First-principles data

Cu6InB6Se6 (P-1); r²SCAN; E_f: -0.18 eV/atom
PaB4 (P4/mbm); r²SCAN; electrical resistivity of a square nanowire 8 nm wide at room temperature (r2SCAN): 38.7 μΩ·cm
Li15Mg9Pd11AgSn12 (P3m1), wavelength: 633, thickness: 10; r2SCAN+rVV10, for the best-conducting or the mean polarisation; ħω_p of the lowest plasmon (most conductive polarisation or polarisation average): 2.14 eV
LaDyO3 (P3m1); fully quasi-harmonic phonons in HSE06 (with r2SCAN's k-mesh correction); directionally averaged coefficient of linear thermal expansion at room temperature from HSE06 within the full quasiharmonic approximation: 13.3 10⁻⁶/K
zinc-blende InSb; HSE; calculated minimum direct band gap: 0.29 eV; ρ_calc: 5.60 g/cm³; ΔE vs. competing phases: -224 meV/atom [measured: band gap = 0.17 eV (zinc blende, 300 K, FTIR transmittance), density = 5.74 g/cm³ (cubic, at the melting point)]
TlBi3Te2I6(11-1) surface (C2); r2SCAN+rVV10; E_surf: 0.23 J m⁻²
PoS2 (P-3m1); vdW-DF-cx; E_f: -0.09 eV/atom
Th2Te5 (Cmcm); r2SCAN+D4; E_f: -1.17 eV/atom